dicalcium silicide in Fm-3m
functional: DFT-PBE
volume per atom: 31 Å³ per atom

Li4I3Br in Pm-3m
functional: DFT-PBEsol
volume per atom: 24 Å³ per atom

GeSi3 in P3m1
functional: DFT-PBEsol
volume per atom: 21 Å³ per atom

Heusler TiFe2Sn
functional: MACE-MPA-0 (machine-learned potential)
volume per atom: 14 Å³ per atom
observed: volume 14.01 Å³/atom (diffraction)